Experiment gives Pt2Si (I4/mmm) a volume of 15.49 Å³/atom (diffraction). Calculations on Pt2Si (space group I4/mmm) with PBEsol yield a V/N of 15.3 Å³ per atom. With r²SCAN+rVV10, we obtain for LaBiSb$_{2}$O$_{8}$ (space group C2, No. 5) a V/N of 13.0 Å³ per atom. Calculations on Li$_{5}$Sn$_{6}$ (space group Immm, No. 71) with r²SCAN+rVV10 yield a V/N of 20.7 Å³ per atom. With r2SCAN, we obtain for Sc$_{2}$Zr$_{2}$Pt$_{3}$Cu (space group Pn$\bar{3}$m, No. 224) a V/N of 18.0 Å³ per atom. With r2SCAN, we obtain for Li$_{7}$Cu$_{4}$Si$_{4}$ (space group P$\bar{4}$m2, No. 115) a V/N of 12.7 Å³ per atom. Calculations on OsOF$_{4}$ (space group P2$_{1}$2$_{1}$2$_{1}$, No. 19) with r²SCAN+rVV10 yield a V/N of 13.3 Å³ per atom. Calculations on Hg$_{2}$AsOF$_{5}$ (space group Pm, No. 6) with r²SCAN+D4 yield a V/N of 17.1 Å³ per atom. With HSE06+D3, we obtain for PbSnI4 (space group C2/m) a V/N of 39.9 Å³ per atom.